{"compound": "Al2Hf2MnMo", "space_group": "#38", "method": "PET-OMat-S (machine-learned potential)", "VRH shear modulus G [GPa]": 66.11, "modulus of elasticity (Hill average) [GPa]": 170.9}
{"compound": "MoP", "space_group": "P-6m2", "method": "SevenNet-0 (machine-learned potential)", "remark": "without LO-TO splitting", "top zone-centre optical mode [cm⁻¹]": 328, "measured": "highest zone-centre phonon 409 cm⁻¹ (single crystal, Raman at room temperature)"}
{"compound": "Si2TiV", "space_group": "#25", "method": "PBE", "calculated band-gap energy [eV]": 0.00}
{"compound": "half-Heusler NiSnZr", "space_group": "#216", "system": "-1% isotropic strain within the (001) plane", "method": "PET-MAD-S 1.6 (machine-learned potential)", "total energy per atom referenced to zero strain [meV/atom]": 3.248, "avg. in-plane stress (+ = tension) [GPa]": -2.752}
{"compound": "MgZnAsCl", "space_group": "P3m1", "method": "PET-MAD-S 1.6 (machine-learned potential)", "remark": "without LO-TO splitting", "top zone-centre optical mode [cm⁻¹]": 325}
{"compound": "GeO4Sn", "space_group": "#119", "method": "PBE", "bulk modulus K [GPa]": 154}
{"compound": "ScLu2AlO6", "space_group": "R3", "method": "SevenNet-l3i5 (machine-learned potential)", "remark": "without LO-TO splitting", "top zone-centre optical mode [cm⁻¹]": 627}
{"compound": "S4Se2Sn3", "space_group": "#156", "system": "+2.4% isotropic strain within the (0001) plane", "method": "PBE+D3(BJ)", "total energy per atom referenced to zero strain [meV/atom]": 10.26, "avg. in-plane stress (+ = tension) [GPa]": 2.905}